Simulation summary

compound & space group & theory & remark & result & experimental value \\
\hline
inverse spinel Fe$_{2}$NiO$_{4}$ & No. 74 & BLYP & - & volume 10.7 Å³ per atom & - \\
CuO$_{4}$S & No. 62 & PBE0 & - & lattice constant a 8.386 Å; lattice constant b 6.752 Å; lattice constant c 4.913 Å & a = 8.396, b = 6.676, c = 4.827 Å (100 K, diffraction, on the paper's own axes) \\
spinel CoCr$_{2}$O$_{4}$ & - & r²SCAN+D4 & - & formation energy -2.18 eV per atom & formation enthalpy -1438 kJ/mol (298 K) \\
post-perovskite CaO$_{3}$Pt & - & PBE0 & - & lattice constant a 3.119 Å; lattice constant b 9.947 Å; lattice constant c 7.313 Å & a = 3.126, b = 9.92, c = 7.351 Å (on the paper's own axes) \\
CaAl2Si2O7(OH)2·H2O & Cmcm & revTPSS & - & volume 9.0 Å³ per atom & volume 8.88 Å³/atom (295 K, diffraction) \\
CdMoTeO6 & P-421m & HSE06 hybrid DFT & - & volume 14.4 Å³ per atom & volume 14.07 Å³/atom (293 K, diffraction) \\
alpha-BiB3O6 & C2 & optB86b-vdW, Reuss's bound, as under hydrostatic pressure & - & bulk modulus 21 GPa & bulk modulus 38 GPa (high-pressure powder XRD) \\
Nb$_{2}$O$_{15}$Pb$_{2}$Se$_{4}$ & No. 15 & r2SCAN meta-GGA & - & lattice constant a 26.686 Å; lattice constant b 7.062 Å; lattice constant c 7.706 Å; cell angle β 94.37 degrees & - \\
hexagonal B$_{2}$Re & - & DFT (PBE) & - & longitudinal speed of sound 7.49 km/s; transverse speed of sound 4.67 km/s; Debye temperature 727 K & Debye temperature 738 K (polycrystal, 300 K, from elastic constants, resonant ultrasound spectroscopy) \\
hcp CrH & - & rev-vdW-DF2 & - & lattice constant a 2.661 Å; lattice constant c 4.325 Å & a = 2.719, c = 4.433 Å (powder, 8 K, neutron diffraction) \\
rocksalt CaTe & No. 225 & BLYP & - & theoretical band gap 1.80 eV & optical gap 4.1 eV \\
calcite-type CCdO$_{3}$ & - & PBE0 & - & volume 11.6 Å³ per atom & volume 11.39 Å³/atom (diffraction) \\
CuAl2-type NiZr$_{2}$ & - & RPBE & - & formation energy -0.32 eV per atom & formation enthalpy -93.61 kJ/mol (298 K, direct synthesis calorimetry) \\
argutite (GeO$_{2}$) & - & revPBE & - & volume 9.9 Å³ per atom & volume 9.23 Å³/atom (diffraction) \\
AgTe & No. 62 & DFT (PBE) & - & volume 27.3 Å³ per atom & volume 25.74 Å³/atom (diffraction) \\
CsCl-type CsI & Pm-3m & vdW-DF2 & - & theoretical least direct gap 3.52 eV & band gap 6.2 eV \\
antifluorite Na$_{2}$Se & No. 225 & rVV10 & - & theoretical least direct gap 1.80 eV & - \\
filled skutterudite CeFe4P12 & Im-3 & vdW-DF-cx & - & lattice constant a 7.737 Å & a = 7.792 Å (filled skutterudite, cubic, single crystal, 297 K, X-ray azimuthal scan of 002 reflection) \\
rocksalt HPd & - & BLYP & - & lattice constant a 4.216 Å & a = 4.1 Å (NaCl type, approximate value) \\
B1 HK & - & BEEF-vdW & - & lattice constant a 5.756 Å & a = 5.71 Å (rock salt) \\
CrCl3 & C2/m & HSE06+D3 & D3 may have made this false & theoretical band gap 3.92 eV & optical gap 3.1 eV (monoclinic layered, optical transmission) \\
CsCl-type LaMg & - & r2SCAN meta-GGA & - & lattice constant a 3.982 Å & a = 3.97 Å (CsCl type) \\
BaHgS$_{2}$ & No. 26 & DFT (PBEsol) & - & lattice constant a 4.195 Å; lattice constant b 14.224 Å; lattice constant c 7.268 Å & a = 4.217, b = 14.409, c = 7.335 Å (296 K, diffraction, on the paper's own axes) \\
MgCr2O4 & Fd-3m & PBE+D3 & - & formation energy -2.25 eV per atom & formation enthalpy -418.54 kcal/mol (298 K) \\